Crystal	Symmetry	Case	Functional	GGA-RPBE atomic volume [Å^3/atom]	RPBE formation energy [eV per atom]	measured
CuGe2P2	I41/amd	compare: mixture	RPBE	20.58	-0.034	-
Hf3Ni3Sb4	I-43d	compare: mixture	RPBE	19.29	-0.525	-
CaAu2Ge2	I4/mmm	compare: mixture	RPBE	21.85	-0.426	volume 20.08 Å³/atom (diffraction)
SrCu2O2	I41/amd	compare: mixture	RPBE	15.85	-1.271	-
LiH2AsO4	Fdd2	compare: mixture	RPBE	12.05	-1.217	LiH2AsO4 (Pna21): volume 11.31 Å³/atom (diffraction)
Ti2B2O	P-6m2	compare: mixture	RPBE	9.38	-1.508	-
ThCl4	I41/amd	compare: structure	RPBE	30.33	-2.122	volume 26.98 Å³/atom (diffraction), formation enthalpy -1187.1 kJ/mol, or -2.4607 eV/atom (298 K)
Mg2PdIn2	P4/mmm	compare: mixture	RPBE	22.08	-0.333	-
LiF	P42/mnm	compare: structure	RPBE	11.53	-2.870	LiF (Fm-3m): volume 8.17 Å³/atom (diffraction), formation enthalpy -616 kJ/mol (298 K)
rock-salt HfN	Fm-3m	compare: structure	RPBE	11.96	-1.464	volume 11.53 Å³/atom (diffraction), formation enthalpy -371 kJ/mol
AlGeO(BO3)	Pnma	compare: mixture	RPBE	11.87	-2.134	-
ScZrPt2	Fm-3m	compare: mixture	RPBE	18.89	-1.060	-